| Crystal | Space group | Case | lab value | Theory | Remark | Result |
|---|---|---|---|---|---|---|
| Hf3VO8 | Pmmm | - | - | vdW-DF-cx | doubtful: it includes the strain energy of another functional's geometry | formation energy -3.40 eV/atom |
| ordered PbS$_{0.875}$Se$_{0.125}$ | No. 42 | - | - | r²SCAN+rVV10 | - | calculated electronic band gap 1.35 eV |
| Ga$_{3}$PAs$_{2}$ | No. 156 | P = 6 GPa | - | PBE | - | directional harmonic mean hole mass ⟨1/m$_{h}$*⟩⁻¹ 0.174 m₀ |
| Rb$_{2}$AuMnCl$_{6}$ | No. 164 | - | - | PBE | - | calculated density 3.721 g/cc; mean distance to the closest neighbouring atom 2.726 Å; a-axis lattice constant 7.181 Å; lattice constant c 6.352 Å; mean Rb-site bond distance (CN = 12) 3.705 Å |
| NdPd2Si2 | I4/mmm | (001) plane strained biaxially by +2.4% | - | r2SCAN | - | density of states within about 0.2 eV of the Fermi energy 0.611 states/eV per atom; spin polarization near the Fermi level 15.48 %; largest local magnetic moment (spin contribution) 2.800 μ_B |
| CoNi$_{2}$Al | No. 166 | - | - | r²SCAN+rVV10 | - | density of states within about 0.2 eV of the Fermi energy 0.809 states/eV per atom; ⟨v$_{F}$⟩ 3.329 10⁵ m/s; spin polarization near the Fermi level -57.89 %; largest local magnetic moment (spin contribution) 2.019 μ_B |
| MnP-type NiGe | - | biaxially strained by +3% in the (001) plane, cell otherwise fixed | - | PBE | - | calculated electronic band gap 0.00 eV |
| Ge$_{2}$CO$_{6}$ | No. 5 | - | - | PBE | doubtful | mean Ge-site bond distance (CN = 4) 1.787 Å |
| Ca4SbNbS8 | C2/m | - | - | PBE | - | cell volume per atom 24.9 A^3/atom |
| YSc2AlN4 | I4/mmm | - | - | PBEsol | - | cell volume per atom 11.4 A^3/atom |
| vacancy-ordered double perovskite Cs$_{2}$WCl$_{6}$ | - | - | - | HSE06 | - | calculated electronic band gap 0.00 eV |
| GeSi3 | R3m | +3% biaxial strain in the (0001) plane | Si0.75Ge0.25 (diamond-type random alloy, Fd-3m): highest zone-centre phonon = 502 cm⁻¹ (film, 300 K, Raman scattering) | Tersoff (force field) | without LO-TO splitting | maximum zone-center phonon frequency (no LO-TO splitting) 496 1/cm |